optB86b-vdW gives 1:2 ordered perovskite Ta₂MgBa₃O₉ a formation energy of -3.25 eV/atom.
Experimentally, CrAg2O4 (Pnma) has a formation enthalpy of -731.74 kJ/mol (298 K). r²SCAN+rVV10 predicts that orthorhombic CrAg₂O₄ has a formation energy of -1.19 eV/atom.
DFT-r2SCAN gives La2Ti2O7 (P21) a formation energy of -3.62 eV/atom.
DFT-PBEsol gives C15 Pt₂Ce a formation energy of -0.97 eV/atom.
When RbI (Fm-3m) is measured, the formation enthalpy is -333.9 kJ/mol (B1, 298.15 K). RPA predicts that rocksalt RbI (#225) (structure relaxed with r2SCAN+rVV10) has a formation energy of -1.76 eV/atom.
DFT-HSE06 predicts that half-Heusler HfPdSn (F-43m) has a formation energy of -0.85 eV/atom.
Experiment gives TiOCl (Pmmn) a formation enthalpy of -180 kcal/mol (298 K). r²SCAN+rVV10 predicts that TiOCl (#59) has a formation energy of -2.68 eV/atom.
MS2 gives CoP₂ (#14) a formation energy of -0.51 eV/atom.
BEEF-vdW gives KSbSe₂ (#2) a formation energy of -0.74 eV/atom.
In experiments on Mn2Sb (P4/nmm), the formation enthalpy is -27.6 kJ/mol (powder, 298 K, high-temperature direct synthesis calorimetry). HSEsol predicts that tetragonal Mn2Sb (P4/nmm) has a formation energy of -0.22 eV/atom.
Experiment gives PbNb3 (Pm-3n) a formation enthalpy of -41.6 kJ/mol (high-temperature direct synthesis calorimetry). DFT-r2SCAN predicts that A15 PbNb₃ (#223) has a formation energy of 0.03 eV/atom.
Measurements on CaB6 (Pm-3m) find a formation enthalpy of -28.6 kcal/mol (298 K). revTPSS predicts that CaB₆ (#221) has a formation energy of -0.41 eV/atom.
In the lab, PtS (P42/mmc) shows a formation enthalpy of -82.43 kJ/mol (cooperite, 298.15 K). vdW-DF3-opt2 gives tetragonal PtS a formation energy of -0.44 eV/atom.
PBE0 gives orthoferrite FeTmO₃ a formation energy of -2.81 eV/atom.
Experiment gives AgBr (Fm-3m) a formation enthalpy of -99.5 kJ/mol (cubic, 293 K). AM05 predicts that rocksalt AgBr has a formation energy of -0.23 eV/atom.
vdW-DF-cx predicts that Na₂Zn₃Se₄O₁₂ (#15) has a formation energy of -1.25 eV/atom.
In the lab, AuCl3 (P21/c) shows a formation enthalpy of -118 kJ/mol, or -0.306 eV/atom (298 K). PBE0 gives AuCl3 (P21/c) a formation energy of -0.31 eV/atom.
In experiments on LaSi (Pnma), the formation enthalpy is -130 kJ/mol, or -0.65 eV/atom (298 K). optB88-vdW gives FeB-type LaSi a formation energy of -0.72 eV/atom.
In the lab, CsCl (Pm-3m) shows a formation enthalpy of -443.1 kJ/mol (298.15 K, evaluated thermochemical data). DFT-PBE gives α-CsCl (#221) a formation energy of -1.96 eV/atom.
Experimentally, Bi2O2Se (I4/mmm) has a formation enthalpy of -437.7 kJ/mol (298 K, temperature dependence of measured decomposition pressure). r²SCANh gives Bi₂O₂Se (#139) a formation energy of -1.01 eV/atom.
PBE+U predicts that monoclinic Mo₃Al₂O₁₂ has a formation energy of -2.39 eV/atom.
Experimentally, Cu2GeS3 (Cc) has a formation enthalpy of -0.3691 eV/atom (298 K, EMF with Cu4RbCl3I2 solid electrolyte). r²SCAN+rVV10 gives monoclinic Cu₂GeS₃ (#9) a formation energy of -0.41 eV/atom.
Measurements on Cs2SO4 (Pnma) find a formation enthalpy of -1443 kJ/mol, or -2.1366 eV/atom (298 K). BEEF-vdW predicts that Cs2SO4 (Pnma) has a formation energy of -1.90 eV/atom.
In experiments on La2O3 (P-3m1), the formation enthalpy is -1792 kJ/mol (powder, 298.15 K, assessed combustion and solution calorimetry). DFT-PBEsol predicts that bixbyite La₂O₃ has a formation energy of -3.46 eV/atom.
DFT-HSE06 gives EuKPSe₄ (#11) a formation energy of -1.12 eV/atom.
Measurements on ZnLiN (F-43m) find a formation enthalpy of -137 kJ/mol, or -0.475 eV/atom (powder, high-temperature oxide melt drop solution calorimetry). r²SCAN+rVV10 predicts that ZnLiN (#216) has a formation energy of -0.42 eV/atom.
Experimentally, Sb2S3 (Pnma) has a formation enthalpy of -36 kcal/mol, or -0.312 eV/atom (298 K). revPBE predicts that stibnite Sb₂S₃ (remark: it relaxed far from the starting structure) has a formation energy of -0.23 eV/atom.
When VCl2 (P-3m1) is measured, the formation enthalpy is -110 kcal/mol (CdI2 type, 298 K). HSEsol gives 1T-VCl₂ a formation energy of -1.86 eV/atom.
PBE0 gives Fe3Al2Si4 (Cmcm) a formation energy of -0.04 eV/atom.
r²SCAN+D3 predicts that half-Heusler PtYSb has a formation energy of -1.36 eV/atom.
RPA predicts that MnPd (Pm-3m) (on the r2SCAN structure) (remark: from α-Mn) has a formation energy of -0.58 eV/atom.
Measurements on Nb5Ga3 (I4/mcm) find a formation enthalpy of -212 kJ/mol (give or take 0.018, by direct synthesis calorimetry). rVV10 gives Nb5Ga3 (I4/mcm) a formation energy of -0.30 eV/atom.